DFT results

DFT (PBEsol) predicts that BeBa$_2$N$_2$ (I4/mmm) has an atomic volume of 19.8 Å3/atom. In experiments on unstrained CaO (Fm-3m), the highest zone-centre phonon is 295 cm⁻¹ (infrared dielectric response). DFT (PBEsol) predicts that rock-salt burnt lime (Fm-3m) (ε$_{biax}$ = +1.6% in the (111) plane) (remark: without LO-TO splitting) has an ω$_{max}$(Γ) of 257 cm^-1. MACE-MPA-0 (machine-learned potential) predicts that Rb₂Zn₂OSeS (Cm) has a bulk modulus of 24 GPa. As measured, unstrained AlN (wurtzite, P63mc) has a band gap of 6.0 eV (300 K). DFT (PBEsol) predicts that w-aluminium nitride (ε$_{biax}$ = -1.2% in the (10-10) plane) has a calculated direct band gap of 4.192 eV.